Ti4N4Cl3Br, 2D sheet | r2SCAN+rVV10 | mean in-plane Young's modulus of the sheet 162.9 N/m
rhombohedral Hf2GeSiO8 in R3m | HSE06@PBE | calculated smallest direct gap 6.139 eV
1T-TiSSe in P3m1 | rVV10 (remark: without LO-TO splitting) | highest zone-center phonon 338 cm⁻¹
trigonal B2NP in P3m1, +1% strain along the [1-100] axis, no transverse cell relaxation | MACE-MPA-0 (machine-learned potential) | lowest optical phonon at the zone centre (negative if imaginary) 269.2 cm⁻¹
diamond cubic Si in Fd-3m | HSE06 hybrid DFT | calculated band gap 1.17 eV; vs experimental value: band gap 1.1 eV (crystalline)
tetragonal iron in I4/mmm, under uniaxial strain of -0.8% in the [100] direction | DFT (PBE) | calculated band gap 0.00 eV; vs experimental value: unstrained Fe (phase not stated): band gap 0 eV (a metal, no gap)
fluorite-type LaH2 in Fm-3m, started as I4/mmm | PBE+D4 | volume 14.5 Å³ per atom; vs experimental value: volume 15.17 Å³/atom (diffraction)
rhombohedral TiTaCAl in R3m | MACE-MPA-0 (machine-learned potential) | formation energy -0.62 eV per atom
vacancy-ordered double perovskite cesium platinum iodide, at the lattice parameters of Rb2PtI6 | DFT (PBEsol) (remark: doubtful: the gap is so narrow that the bands may be inverted) | electron effective mass 0.29 electron masses
tetragonal Ba2SnZrO6 in P4/mmm | SevenNet-l3i5 (machine-learned potential) | lowest optical phonon at the zone centre (negative if imaginary) 79.42 cm⁻¹
tetragonal Cs2SnGeBr6 in P4/mmm, +2.25% shear deformation between [100] and [001] | MACE-MPA-0 (machine-learned potential) | energy relative to the unstrained cell -3.297 meV/atom | shear stress 0.151 GPa
orthorhombic Pd3Ni3Sn2 in Pmm2 | DFT (PBE) | density of states within about 0.2 eV of the Fermi level 0.625 states/eV per atom
Ge3Cl8 in P21/c | rSCAN | hole mass (harmonic mean over directions) 1.414 m_e
Sr2NbHfO6 in P4/mmm | DFT (PBE) | density 6.532 g/cm³ | mean distance to the nearest neighbour 2.211 Å | lattice constant a 4.098 Å | lattice constant c 8.213 Å | mean distance from the Nb site to its 4 nearest neighbours 2.039 Å
rhombohedral LiFeHf2O6 in R3 | PET-OMat-S (machine-learned potential) | volume 11.6 Å³ per atom
NaYbTe2 in R-3m | DFT (PBE) (remark: without LO-TO splitting) | highest zone-center phonon 156 cm⁻¹
SnGe4S5 in I4/mmm, on the lattice of SnGe4Se5 | r2SCAN meta-GGA (remark: doubtful: the gap is so narrow that the bands may be crossed or inverted) | calculated smallest direct gap 0.255 eV
monoclinic VLiI2F in P2/m | DFT (PBEsol) | electron effective mass 1.20 electron masses
orthorhombic CoAl4 in Ccce | PET-OMat-S (machine-learned potential) | volume 16.4 Å³ per atom
tetragonal Y2Hf2O5Se2 in I4/mmm, P = 4 GPa | r2SCAN meta-GGA | lattice constant a 3.903 Å | lattice constant c 24.02 Å | density 7.015 g/cm³ | mean distance to the nearest neighbour 2.244 Å
rhombohedral Ti2VTa2C5 in R-3m, (0001) in-plane biaxial strain of +1.5% | PET-MAD-S 1.6 (machine-learned potential) | volume 10.5 Å³ per atom
monoclinic ordered Zr0.25Ti0.75O2 in Cm | r2SCAN meta-GGA (remark: doubtful) | electron effective mass 2.21 electron masses
tetragonal MnFePt6 in P4/mmm | DFT (PBE) | formation energy -0.28 eV per atom
Mg2SnSiN4 in I-4, +2% biaxial strain in the (001) plane | HSE06@PBE | calculated band gap 3.28 eV
triclinic In2PO5 in P-1, (001) in-plane biaxial strain of -0.5% | DFT (PBEsol) | longest distance from O to its first shell of neighbours 2.259 Å | strain normal to the (001) plane 0.387 %
trigonal copper(II) chloride in P-3m1 | PBEsol+D3(BJ) | magnetic moment 0.33 μB per atom
niobium disulfide, 2D sheet | DFT-LDA | formation energy -1.25 eV per atom
orthorhombic HfSn3O8 in Cmmm, P = 3 GPa | DFT (PBEsol) | volume 10.8 Å³ per atom
η2-AlCu, under uniaxial strain of +3% in the [001] direction | DFT (PBE) | volume 14.5 Å³ per atom; vs experimental value: unstrained AlCu (C2/m): volume 14.03 Å³/atom (diffraction)
orthorhombic La2Ni5Cu5 in Amm2, -4.5% biaxial strain parallel to (001), zero out-of-plane strain | DFT (PBE) | density of states within about 0.4 eV of the Fermi level 0.480 states/eV per atom | energy relative to the unstrained cell 58.05 meV/atom | mean in-plane stress, positive in tension -15.20 GPa
monoclinic CaNi2SiO6 in Cc | r2SCAN meta-GGA | magnetic moment 0.00 μB per atom
tetragonal HfVO4 in I41md | HSE06 hybrid DFT | largest spin moment on one atom 0.814 μB